Y2Ba2AsP (Imma, no. 74) by r²SCAN -> mean atomic volume 36.8 A^3/atom
ZnAgRbS2 (C2/c, no. 15) by PBEsol+D3(BJ) -> theoretical Eg 1.21 eV [observed: ZnAgRbS2 (alloy, I4/mmm): band gap 2.05 eV (UV-vis diffuse reflectance)]
Sc2AgLiS4 (I-4, no. 82) by GGA-PBEsol -> mean atomic volume 22.7 A^3/atom
In3AsSb2 (P63mc, no. 186) by GGA-PBEsol -> mean atomic volume 32.5 A^3/atom
ScZnSe2 (P4/mmm, no. 123) by r²SCAN -> basal-plane ρe-ph at 300 K 23.09 μΩ·cm, c-axis electron-phonon resistivity at 300 K 34.65 μΩ·cm, λ 0.445, mean free path of electrons at 300 K 5.949 nm
FeMnZrP2 (F222, no. 22) by HSE -> theoretical Eg 0.00 eV
Fe7Co (Fm-3m, no. 225) by LDA (VWN) -> electronic DOS in a window of about ±0.2 eV centered on the Fermi energy 1.601 states/eV per atom, highest spin moment of any atom 0.000 μB
MgBaAsBr (P4/nmm, no. 129) by LDA -> mean atomic volume 27.3 A^3/atom
AgNCO (Cmcm, no. 63), ε_biax = -1% in the (100) plane by LDA (remark: doubtful: it relaxed to a cell whose proportions differ from the given one's by over 8%) -> strain energy per atom 0.413 meV atom⁻¹, average in-plane stress (σxx + σyy)/2 (tensile > 0) -0.461 GPa
SnGeSi4 (P3m1, no. 156) by GFN1-xTB (tight binding) -> Voigt–Reuss–Hill shear modulus 33.63 GPa, polycrystalline Young's modulus (Hill) 87.58 GPa, elastic constant C11 119.5 GPa, elastic constant C12 50.69 GPa, elastic constant C13 45.15 GPa, elastic constant C33 145.0 GPa
TaCa2NaO5 (Immm, no. 71) by LDA -> mean atomic volume 13.5 A^3/atom
MgGeP2O8 (C2/m) by r²SCAN+D3(BJ) -> low-frequency dielectric constant 8.2
MoTaSnSe6 (P3m1) by rVV10 -> electronic DOS in a window of about ±0.2 eV centered on the Fermi energy 0.458 states/eV per atom, Voigt–Reuss–Hill shear modulus 23.24 GPa, polycrystalline Young's modulus (Hill) 58.59 GPa, elastic constant C11 112.9 GPa, elastic constant C12 28.65 GPa, elastic constant C13 17.99 GPa
Al5P2As2Bi (R3m), -1.5% biaxial strain in the (0001) plane, other dimensions held by HSE -> strain energy per atom 6.183 meV atom⁻¹, average in-plane stress (σxx + σyy)/2 (tensile > 0) -2.815 GPa
InRhPdZn (F-43m) by GGA-PBEsol -> incompressibility 169 GPa
NbCaB4 (P6/mmm, no. 191) by SevenNet-0 (machine-learned potential) (remark: without LO-TO splitting) -> maximum zone-center phonon frequency (no LO-TO splitting) 704 cm-1
Pb2Sn2S2TeSe (Pm, no. 6) by v2-sregTM -> theoretical Eg 0.74 eV
BiSbIn2O6 (Pmn21, no. 31), ε_[001] = -1%, uniaxial by GGA-PBEsol -> lowest ω_opt(Γ) (< 0 if imaginary) 69.48 cm-1, average electronic part of the relative permittivity 6.353, directionally averaged long-wavelength refractive index 2.521
Pd5Sr (P6/mmm, no. 191) by GGA-PBEsol -> electronic DOS in a window of about ±0.2 eV centered on the Fermi energy 0.902 states/eV per atom, Voigt–Reuss–Hill shear modulus 57.02 GPa, polycrystalline Young's modulus (Hill) 149.2 GPa, elastic constant C11 188.0 GPa, elastic constant C12 86.60 GPa, elastic constant C13 95.50 GPa
AlRh4Mg3 (P4/mmm, no. 123) by r²SCAN -> unit cell dimension a 3.044 Å, lattice constant c 12.36 Å, density ρ 7.418 g/cm3, average nearest-neighbor distance ⟨dNN⟩ 2.628 Å
Mo2H (I41/amd, no. 141) by HSE (remark: without LO-TO splitting) -> maximum zone-center phonon frequency (no LO-TO splitting) 1319 cm-1
Sc2MnAuC (P4/mmm), at 4 GPa by HSE (remark: not the ground state) -> mean atomic volume 15.9 A^3/atom
GaZnRu4Sc2 (P4/mmm, no. 123) by GGA-PBEsol -> electronic DOS in a window of about ±0.2 eV centered on the Fermi energy 1.095 states/eV per atom, Voigt–Reuss–Hill shear modulus 65.26 GPa, polycrystalline Young's modulus (Hill) 174.8 GPa, elastic constant C11 277.4 GPa, elastic constant C12 115.1 GPa, elastic constant C13 150.5 GPa
GaPtLaMg2 (I4mm, no. 107) by r²SCAN -> formation energy per atom -0.72 eV atom⁻¹
YSrNO (P4/mmm, no. 123) by SevenNet-0 (machine-learned potential) -> Voigt–Reuss–Hill shear modulus 68.58 GPa, polycrystalline Young's modulus (Hill) 170.1 GPa, elastic constant C11 230.8 GPa, elastic constant C12 84.03 GPa, elastic constant C13 55.62 GPa, elastic constant C33 155.5 GPa
Cu2InAlSe4 (I-4), +1.5% biaxial strain in the (001) plane by r²SCAN -> lowest ω_opt(Γ) (< 0 if imaginary) 59.63 cm-1
RuAl5 (P-3m1) by PBEsol+DMFT -> theoretical Eg 0.00 eV
SnInPt10 (C2/m, no. 12) by r²SCAN -> formation energy per atom -0.24 eV atom⁻¹
Pd2Rb3KH4 (Amm2, no. 38), ε_[010] = -1.6%, uniaxial by r²SCAN -> mean atomic volume 22.7 A^3/atom
Sn2WS5Te (P3m1, no. 156) by sX-LDA -> theoretical Eg 0.00 eV
antiperovskite Sc3InN (Pm-3m), -3.6% uniaxial strain along [110], other dimensions held by GGA-PBEsol -> electronic DOS in a window of about ±0.2 eV centered on the Fermi energy 0.438 states/eV per atom, strain energy per atom 17.54 meV atom⁻¹, uniaxial stress (+ tensile, − compressive) -9.510 GPa
L12 Rh3Ta (Pm-3m, no. 221) by r²SCAN+SOC -> electronic DOS in a window of about ±0.2 eV centered on the Fermi energy 0.492 states/eV per atom, mean Fermi velocity ⟨vF⟩ 5.525 10⁵ m/s